Computed values

Pt2In (I4/mmm, No. 139), at a pressure of 15 GPa
functional: HSE06
atomic volume: 16 Å^3/atom

Bi2S3 (Pccn, No. 56)
functional: HLE16
theoretical minimum direct band gap: 2.265 eV
experiment: Bi2S3 (Pnma): smallest direct gap = 1.7 eV (electrodeposited film)

MnGeI4 (C2/m, No. 12)
functional: rVV10
remark: doubtful
me*: 1.46 mₑ

Sr2Zn2As3 (C2/m, No. 12), (001)-plane biaxial strain: -3.6%
functional: r²SCAN
strain energy per atom: 24.57 meV/atom
avg. in-plane stress (+ = tension): -4.663 GPa

Ni7PtSn8 (P-3m1, No. 164)
functional: revTPSS
density of states N(E) averaged over approximately EF ± 0.4 eV: 0.460 states/eV per atom

α-cristobalite GeO2, uniaxial [100] strain of -2%
functional: PBEsol
atomic volume: 15 Å^3/atom
experiment: unstrained GeO2 (P42/mnm): volume = 9.22 Å³/atom (diffraction)

SrPbMo2O8 (I-4, No. 82)
functional: DD-RSH-CAM
theoretical minimum direct band gap: 5.763 eV

Cs2InSb (P2_1/m, No. 11), uniaxial [010] strain of +0.5%
functional: PBEsol
remark: doubtful: the gap is so narrow that the bands may be inverted
directionally averaged hole effective mass (harmonic mean): 0.890 mₑ

Sn2Si5C6Ge (R3m, No. 160), at a pressure of 5 GPa
functional: r²SCAN
cell length a: 3.261 Å
c lattice constant: 58.18 Å
ρ: 4.859 g cm⁻³
⟨dNN⟩: 1.937 Å
distance from carbon to the closest atom in its first coordination shell: 1.810 Å
maximum distance from C to its first-shell neighbors: 2.189 Å

Mn5In (Cmmm)
functional: PBEsol+DMFT
largest persistent d-electron local moment in the paramagnet: 3.186 μB
largest instantaneous d-electron local moment: 3.415 μB

chalcopyrite ZnSiAs2, ε_biax = -3.6% in the (110) plane, all other strains zero
functional: PBEsol+D3(BJ)
theoretical E_gap: 0.8 eV
experiment: unstrained ZnSiAs2 (I-42d): band gap = 1.7 eV

NaSnPO5 (C2/c, No. 15)
functional: SevenNet-0+D3(BJ) (machine-learned potential)
bulk modulus B: 86 GPa

IrPtNi3Al5 (P4mm, No. 99), (001)-plane biaxial strain: +2.4%
functional: HSE12
density of states N(E) averaged over approximately EF ± 0.2 eV: 0.183 states/eV per atom

FeMg6Ge2 (P-62m, No. 189)
functional: MACE-MPA-0 (machine-learned potential)
elastic stiffness c44: 29.55 GPa
Voigt-Reuss-Hill Poisson ratio ν_VRH: 0.275
longitudinal acoustic velocity (polycrystalline average): 5.044 km s⁻¹
isotropic aggregate VS: 2.812 km s⁻¹
Debye temperature (elastic): 350.2 K

Ta3Ag (Cmmm), at 8 GPa
functional: HSE06
bulk modulus B: 204 GPa

C12Cl8N4S2 (C2/m), at 1 GPa
functional: vdW-DF-C09
remark: doubtful: it relaxed to a cell whose proportions differ from the given one's by over 8%
theoretical E_gap: 0.1 eV

Gd2MoO2 (I4/mmm), +2% uniaxial strain along [001], other dimensions held
functional: r²SCAN
theoretical E_gap: 0.0 eV

Al8AsP3Sb4 (C2)
functional: PBEsol
theoretical E_gap: 1.1 eV

Cu3N (Pm-3m, No. 221), shear strain of +3.6% between the [001] and [110] directions
functional: M06
theoretical minimum direct band gap: 2.366 eV
experiment: Cu3N (Pm-3m): smallest direct gap = 1.79 eV (direct Tauc gap, N-rich film sputtered in pure N2 at 3.5 Pa, surface oxidised, transmission)

MnPt3Ni12 (P4/mmm, No. 123)
functional: r²SCAN
density of states N(E) averaged over approximately EF ± 0.4 eV: 0.988 states/eV per atom
spin polarisation in the vicinity of the Fermi level: -65.87 %
Voigt–Reuss–Hill shear modulus: 96.96 GPa
VRH Young's modulus: 252.5 GPa
elastic stiffness c11: 301.2 GPa
elastic stiffness c12: 172.9 GPa

C6H12N2PdS4 (P-1), -3% biaxial strain in the (100) plane
functional: r2SCAN+rVV10
theoretical minimum direct band gap: 2.419 eV

ZnN6 (P21/c)
functional: PBEsol+D3
theoretical minimum direct band gap: 3.728 eV

Cu2InAlSe4 (Ama2, No. 40)
functional: PET-OMat-S (machine-learned potential)
atomic volume: 24 Å^3/atom

SrMg5Sn2O (Cm, No. 8)
functional: PBEsol
atomic volume: 21 Å^3/atom